Computed values

Q: What does MS-B86bl give for tetragonal Sr₂CaZn (P4mm)?
A: The enthalpy of formation is -0.05 eV atom⁻¹.

Q: What does EAM (force field) give for W3Fe5 (P4/mmm)?
A: The V/N is 13.0 Å3/atom.

Task: estimate the DFT (PBEsol) result for KRbAuBr3F (Pm).
Answer: K0 14 GPa

Q: What does DFT (PBEsol) give for hexagonal TiCd₂ (P6/mmm)?
A: The K0 is 96 GPa.

Task: estimate the hybrid DFT (HSE06) result for InMoO4F (C2/m) (+3% uniaxial strain along [001], other dimensions held).
Answer: calculated lowest direct bandgap 5.536 eV

Q: What does PET-OMat-S (machine-learned potential) give for orthorhombic BeHg₂Se₂Te (Imm2)?
A: The Voigt–Reuss–Hill shear modulus is 19.92 GPa, the Hill Young's modulus EH is 52.14 GPa, the VRH Poisson's ratio is 0.309, the polycrystalline longitudinal elastic wave velocity vl is 3.206 km s⁻¹, the polycrystalline shear wave velocity is 1.687 km s⁻¹ and the Debye temperature from elastic constants is 186.1 K.

Q: What does DFT (PBEsol) give for 2H-silicon (+2% equibiaxial strain in (11-20), other strain components zero) (remark: without LO-TO splitting)?
A: The maximum zone-center phonon frequency (no LO-TO splitting) is 488 cm^-1.
In experiments on unstrained Si (4-layer polytype, P63/mmc), the highest zone-centre phonon is 516 cm⁻¹ (powder, Raman at room temperature).

Q: What does hybrid DFT (HSE06) give for rhombohedral CsNaLiSb (R3m)?
A: The V/N is 38.4 Å3/atom.

Q: What does EAM (force field) give for tetragonal Cu₂Co₂PtNi (P4/mmm) ((001) plane strained biaxially by +0.5%)?
A: The wavenumber of the lowest-lying optical phonon at the Brillouin zone centre (negative if imaginary) is 77.89 cm^-1.

Task: estimate the DFT (PBEsol) result for tetragonal KMnSe₂ (I-4m2) (at the lattice parameters of KMnTe₂).
Answer: wavenumber of the lowest-lying optical phonon at the Brillouin zone centre (negative if imaginary) 40.04 cm^-1

Task: estimate the r2SCAN+D3(BJ)-ATM result for rhombohedral cadmium cyanamide (R-3m).
Answer: wavenumber of the lowest-lying optical phonon at the Brillouin zone centre (negative if imaginary) 199.4 cm^-1, mean electronic dielectric constant ε∞ 4.150, directionally averaged long-wavelength refractive index 2.037 and optical anisotropy Δn (ne − no) 0.651

Q: What does DFT-LDA give for monoclinic BiGaO₃ (Cm) (remark: doubtful: the cell is unstable against strain in DFT)?
A: The K0 is 124 GPa.

Q: What does DFT (PBEsol) give for NbRu2 (P63/mmc)?
A: The V/N is 14.7 Å3/atom.

Q: What does rVV10 give for hexagonal hafnium ditelluride (P6₃mc)?
A: The V/N is 32.1 Å3/atom.

Task: estimate the B1WC result for tetragonal ordered HgSn₀.₅Ge₀.₅P₂ (I-4).
Answer: V/N 23.2 Å3/atom

Q: What does DFT (r2SCAN) give for tetragonal ordered AgIn₂.₅Al₀.₅ (I4/mmm)?
A: The calculated energy gap is 0.00 eV.

Q: What does HISS give for CrB-type scandium monosilicide (uniaxial strain ε = -2% along [010]) (remark: without LO-TO splitting)?
A: The maximum zone-center phonon frequency (no LO-TO splitting) is 419 cm^-1.

Q: What does hybrid DFT (HSE06) give for tetragonal Fr₂MoOI₅ (I4mm) (uniaxial strain ε = -4.5% along [110]) (remark: not the ground state)?
A: The average transverse strain is 1.749 %.

Q: What does v2-sregTM give for A7 antimony ((10-10) plane strained biaxially by -3%)?
A: The D(E) averaged from about 0.2 eV below to about 0.2 eV above EF is 0.086 states/eV per atom.

Task: estimate the DFT (PBEsol) result for monoclinic Mg₃VO₄ (P2/c) ((100) plane strained biaxially by -3.6%) (remark: without LO-TO splitting).
Answer: maximum zone-center phonon frequency (no LO-TO splitting) 617 cm^-1

Q: What does DFT (r2SCAN) give for orthorhombic In₄BSb₅ (Imm2) ((001) plane strained biaxially by -0.5%)?
A: The longest In bond length in the first coordination shell is 2.847 angstrom and the strain component in the direction normal to (001) is 0.474 %.

Q: What does DFT (PBEsol) give for tetragonal TbCo₂B₂ (I4/mmm) (remark: not the ground state)?
A: The density ρ is 8.787 g cm⁻³, the mean NN distance is 2.156 angstrom, the lattice constant a is 3.503 angstrom, the lattice parameter c is 9.193 angstrom and the average nearest-neighbor distance at the 4-coordinate Co site is 1.990 angstrom.
As measured, it has a = 3.561 Å (298 K).

Q: What does MACE-MPA-0 (machine-learned potential) give for cubic TiCr₂ (Fd-3m) (+3% equibiaxial strain in (001), other strain components zero)?
A: The wavenumber of the lowest-lying optical phonon at the Brillouin zone centre (negative if imaginary) is 146.1 cm^-1.

Task: estimate the MACE-MPA-0 (machine-learned potential) result for hexagonal TaNiGe (P-6m2).
Answer: wavenumber of the lowest-lying optical phonon at the Brillouin zone centre (negative if imaginary) 94.93 cm^-1